| formula | symmetry | system | method | volume [Å³ per atom] | measured |
|---|---|---|---|---|---|
| K2SeBr6 | Fm-3m | at 2 GPa | MACE-MPA-0 (machine-learned potential) | 31.1 | K2SeBr6 (Fm-3m) at ambient pressure: volume 30.91 Å³/atom (diffraction) |
| Ag2BiPO6 | R3 | -1.2% uniaxial strain along [0001] | DFT (LDA) | 12.0 | - |
| InB₃N₂As₂ | R3m | pressurized to 12 GPa | DFT (r2SCAN) | 11.6 | - |
| Ni₂In₃ intermetallic | P3̄m1 | pressurized to 4 GPa | DFT (PBEsol) | 16.8 | Ni2In3 (P-3m1) at ambient pressure: volume 17.65 Å³/atom (diffraction) |
| HgTe | P3221 | - | DFT (PBEsol) | 29.8 | HgTe (F-43m): volume 33.85 Å³/atom (diffraction) |
| molybdenum niobium nitride (MoNb₄N₅) | Immm | - | PET-MAD-S 1.6 (machine-learned potential) | 10.7 | - |
| SiGeO4 | P21 | - | CHGNet 0.3.0 (machine-learned potential) | 16.0 | - |
| potassium zinc indium hydride (KZnInH₆) | P6̄m2 | - | DFT (PBEsol) | 14.9 | - |
| InGa2P2Bi | P3m1 | - | DFT (LDA) | 24.8 | - |
| In | Fm3̄m | - | DFT (PBE) | 27.3 | In (I4/mmm): volume 26.14 Å³/atom (diffraction) |
| WC-type TaC | - | - | PET-OMat-S (machine-learned potential) | 11.6 | TaC (Fm-3m): volume 11.04 Å³/atom (diffraction) |
| TaNbP2 | Imm2 | - | DFT (PBE) | 15.9 | - |
| Zn₂ZrGeO₆ | R3 | - | rigid-ion Morse (force field) | 10.5 | - |
| NbSiC₂ | P3m1 | -2.4% (0001) biaxial strain | PET-OMat-S (machine-learned potential) | 12.0 | - |
| LiInO2 | R-3m | - | DFT (LDA) | 10.5 | - |
| BaSr2Ti3O9 | P-3m1 | - | rigid-ion Morse (force field) | 12.3 | - |
| RuIr intermetallic | R3̄m | - | DFT (PBEsol) | 13.7 | - |
| gallium arsenide (GaAs) | P6₃/mmc | - | LAK | 19.9 | GaAs (F-43m): volume 22.59 Å³/atom (diffraction) |
| molybdenum nitride (MoN) | P6₃/mmc | +1.6% (0001) biaxial strain | DFT (r2SCAN) | 10.2 | unstrained MoN (P63mc): volume 10.01 Å³/atom (diffraction) |
| SiCO₄ | P2 | - | CHGNet 0.3.0 (machine-learned potential) | 10.0 | - |
| niobium nitride (NbN) | Fm3̄m | - | DFT (PBEsol) | 10.5 | volume 10.52 Å³/atom (diffraction) |
| tungsten molybdenum oxide (W₃MoO₁₂) | Pmm2 | uniaxial strain ε = -1.2% along [010] | PET-OMAD-S (machine-learned potential) | 13.9 | - |
| aluminum bismuth iron oxide (AlBiFe₂O₆) | R3 | - | CHGNet 0.3.0 (machine-learned potential) | 11.4 | - |
| titanium vanadium oxide (TiVO₄) | I4̄m2 | -1% (110) biaxial strain | DFT (PBE) | 11.2 | - |